ThCr2Si2-type YIr$_2$Si$_2$; DFT-PBEsol; ρ: 10.89 g/cm³; average nearest-neighbor distance ⟨d$_{NN}$⟩: 2.530 Å; cell length a: 4.037 Å; c: 9.909 Å; mean Ir-site bond distance (CN = 4): 2.388 Å; vs experiment: a = 4.048 Å (ThCr2Si2-type (low-temperature polymorph), 300 K, powder XRD)
Au1 Pd1 Sb1 Sn1 in P3m1, #156; DFT-PBEsol; ρ: 10.59 g/cm³; average nearest-neighbor distance ⟨d$_{NN}$⟩: 2.752 Å; cell length a: 4.216 Å; c: 5.541 Å; mean Sb-site bond distance (CN = 6): 2.804 Å
tetragonal SrC2 in I4/mmm; DFT-r2SCAN; ρ: 3.231 g/cm³; average nearest-neighbor distance ⟨d$_{NN}$⟩: 1.763 Å; cell length a: 4.104 Å; c: 6.812 Å; mean Sr-site bond distance (CN = 10): 2.931 Å; vs experiment: density 3.26 g/cm³ (X-ray density), a = 4.12, c = 6.72 Å (CaC2 type)
B3 zinc monoxide, biaxial ε$_∥$ = +1.5%, (001) plane; DFT-PBEsol; ρ: 5.674 g/cm³; average nearest-neighbor distance ⟨d$_{NN}$⟩: 1.978 Å; d$_{min}$(O–first shell): 1.978 Å; longest O–neighbour distance in the first coordination sphere: 1.978 Å; lattice strain Δd/d$_0$ of the (001) planes: -2.388 %; vs experiment: unstrained ZnO (zincite, P63mc): density 5.61 g/cm³
Ag1 Cu2 Ru1 in P4/mmm, #123; DFT-PBEsol; ρ: 10.53 g/cm³; average nearest-neighbor distance ⟨d$_{NN}$⟩: 2.602 Å; cell length a: 4.497 Å; c: 2.620 Å; mean Ru-site bond distance (CN = 12): 2.701 Å
B1 calcium monoselenide, biaxial ε$_∥$ = -1%, (001) plane; DFT-PBEsol; ρ: 3.981 g/cm³; average nearest-neighbor distance ⟨d$_{NN}$⟩: 2.904 Å; d$_{min}$(Se–first shell): 2.904 Å; longest Se–neighbour distance in the first coordination sphere: 2.943 Å; lattice strain Δd/d$_0$ of the (001) planes: 0.323 %; vs experiment: unstrained CaSe (Fm-3m): density 3.82 g/cm³
Cu1 O2 Zn1 in I$\bar{4}$2d, #122; DFT-r2SCAN; ρ: 5.745 g/cm³; average nearest-neighbor distance ⟨d$_{NN}$⟩: 1.961 Å; cell length a: 4.566 Å; c: 8.923 Å; mean Cu-site bond distance (CN = 4): 1.961 Å
AuCu3-type YIn3 in Pm-3m, -1.5% biaxial strain in the (001) plane; DFT-PBEsol; ρ: 7.715 g/cm³; average nearest-neighbor distance ⟨d$_{NN}$⟩: 3.180 Å; d$_{min}$(In–first shell): 3.180 Å; longest In–neighbour distance in the first coordination sphere: 3.221 Å; lattice strain Δd/d$_0$ of the (001) planes: 1.023 %
GaAl3Sb4 in I-42m; DFT-PBEsol; ρ: 4.539 g/cm³; average nearest-neighbor distance ⟨d$_{NN}$⟩: 2.659 Å; cell length a: 6.156 Å; c: 12.31 Å; mean Sb-site bond distance (CN = 4): 2.666 Å
MgBeSe2 in P3m1; DFT-PBEsol; ρ: 3.723 g/cm³; average nearest-neighbor distance ⟨d$_{NN}$⟩: 2.312 Å; cell length a: 3.879 Å; c: 6.547 Å; mean Be-site bond distance (CN = 4): 2.308 Å
nickeline (NiAs) in P63/mmc; DFT-PBEsol; ρ: 8.005 g/cm³; average nearest-neighbor distance ⟨d$_{NN}$⟩: 2.417 Å; cell length a: 3.598 Å; c: 4.945 Å; mean As-site bond distance (CN = 6): 2.417 Å; vs experiment: density 7.8 g/cm³ (niccolite), a = 3.61, c = 5.02 Å (NiAs type)
As2 B1 Ga1 in P$\bar{4}$m2, #115; DFT-PBEsol; ρ: 5.363 g/cm³; average nearest-neighbor distance ⟨d$_{NN}$⟩: 2.210 Å; mean interatomic distance between gallium and its 4 nearest neighbouring atoms: 2.388 Å; mean interatomic distance between boron and its 4 nearest neighbouring atoms: 2.150 Å